Simulation summary

At the GGA-PBEsol level, In$_2$Ga$_2$SbAs$_3$ (space group P3m1, no. 156) shows an average DOS within approximately ±0.2 eV of the Fermi level of 0.031 states/eV per atom, a Hill shear modulus of 29.21 GPa, an aggregate Young's modulus Y (VRH) of 74.76 GPa, a C$_{11}$ of 97.71 GPa, a C$_{12}$ of 40.17 GPa and a C$_{13}$ of 28.50 GPa.
According to GGA-PBEsol, the Mg-Zn-Cd-Hg compound Mg$_4$ZnCd$_3$Hg$_4$ (space group P$\bar{4}$3m, no. 215) has a ν (Hill average) of 0.426, an isotropic aggregate V$_P$ of 2.743 km/s, a shear sound speed (polycrystalline) of 0.983 km/s and a θ$_D$ from the mean sound velocity of 116.8 K.
According to HSE, Hg6S5Se (space group P3m1) (remark: doubtful: it includes the strain energy of another functional's geometry) has an E$_{form}$ of -0.22 eV/atom.
According to r²SCAN, cubic Laves phase TiCo$_2$ (+2% (110) biaxial strain) has an atomic volume of 12.2 Å^3/atom. In experiments on unstrained TiCo2 (Fd-3m), the volume is 12.55 Å³/atom (diffraction).
According to HSE, Ca2Pt2Cd (space group Immm) has an average DOS within approximately ±0.2 eV of the Fermi level of 0.328 states/eV per atom.
According to GGA-PBEsol, beryllium lead nitride (BePbN$_2$) (space group I$\bar{4}$2d, no. 122) has a bulk modulus K of 144 GPa.
At the MACE-MPA-0 (machine-learned potential) level, the Y-Au-Zn compound Y$_3$AuZn$_2$ (space group P4/mmm, no. 123) shows a C$_{44}$ of 39.17 GPa, a ν (Hill average) of 0.282, an isotropic aggregate V$_P$ of 3.904 km/s, a shear sound speed (polycrystalline) of 2.151 km/s and a θ$_D$ from the mean sound velocity of 250.4 K.
According to HSE, Cu$_3$BS$_4$ (space group I$\bar{4}$2m, no. 121) has a bulk modulus K of 96 GPa.
At the PET-OMAD-S (machine-learned potential) level, the Ca-Zn-Al compound CaZn$_2$Al (space group R$\bar{3}$m, no. 166) shows a bulk modulus K of 49 GPa.
At the r²SCAN+rVV10 level, the Ni-Pt-Al compound Ni$_2$Pt$_2$Al (space group C2/m, no. 12) shows an atomic volume of 12.9 Å^3/atom.
According to evGW0@r²SCAN, CaMg2Ga2N4 (space group Cm) (on the lattice of CaMg2Al2N4) has a calculated VBM–CBM gap of 3.27 eV.
According to GGA-PBEsol, magnesium zinc telluride (MgZnTe$_2$) (space group I$\bar{4}$2d, no. 122) (+1% (110) biaxial strain) has an elastic strain energy of 1.326 meV/atom and a mean in-plane stress σ$_∥$ (positive = tensile) of 0.695 GPa.
According to PET-OMat-S (machine-learned potential), hafnium tin niobium oxide (Hf$_2$SnNbO$_8$) (space group Cmm2, no. 35) has an atomic volume of 12.7 Å^3/atom.
According to HSE, rutile GeO$_2$ (space group P4$_2$/mnm, no. 136) (+1% (110) biaxial strain) has a calculated VBM–CBM gap of 3.42 eV. Experimentally, unstrained GeO2 (rutile, P42/mnm) has a band gap of 4.68 eV (10 K, optical absorption).
At the PET-OMat-S (machine-learned potential) level, Ca$_4$Si$_2$SeS$_7$ (space group Pm, no. 6) shows an atomic volume of 23.7 Å^3/atom.
According to HSE, lanthanum scandium indium nitride (LaSc$_2$InN$_4$) (space group Pmmm, no. 47) has a calculated minimum direct energy gap of 1.335 eV.